Simulation summary

MS-B86bl gives CaAlSiN3 in #4 a volume of 12.0 Å³ per atom.

HSE06 gives VTiSiC3 in #156 a volume of 11.4 Å³ per atom.

PBEsol gives Au2AgCu in Cmmm a volume of 15.6 Å³ per atom.

HSE06 predicts that WCrO4 in #71 has a volume of 10.4 Å³ per atom.

PET-OMat-S (machine-learned potential) predicts that HfZr2VN4 in I4/mmm (remark: not the ground state) has a volume of 11.4 Å³ per atom.

PBEsol predicts that GeTe2 in #43 ((001) plane strained biaxially by -3%) has a volume of 34.0 Å³ per atom.

r2SCAN+D4 predicts that GaSb has a volume of 28.5 Å³ per atom.

HSE06 gives TiNbGaC in #164 a volume of 13.9 Å³ per atom.

vdW-DF gives MgSc2N in R-3m a volume of 18.2 Å³ per atom.

r2SCAN gives Mg3ZnSe4 in #38 a volume of 26.5 Å³ per atom.

r2SCAN gives D019 Fe3Sn (+0.5% axial strain in the [1-100] direction) a volume of 14.2 Å³ per atom. In experiments on unstrained Fe3Sn (P63/mmc), the volume is 13.98 Å³/atom (diffraction).

r2SCAN gives In4Ga3N7 in #160 a volume of 13.8 Å³ per atom.

AM05 predicts that KRbAsOF5 in Imm2 has a volume of 17.5 Å³ per atom.

HSE06 predicts that Cu3Au-type Ni3Sn (-0.8% axial strain in the [001] direction) has a volume of 12.5 Å³ per atom. As measured, unstrained Ni3Sn (Pm-3m) has a volume of 13.03 Å³/atom (diffraction).

r2SCAN gives Ga4PN3 in P63mc a volume of 13.3 Å³ per atom.

HSE06 gives Ca3Hg2Ga in #123 a volume of 26.5 Å³ per atom.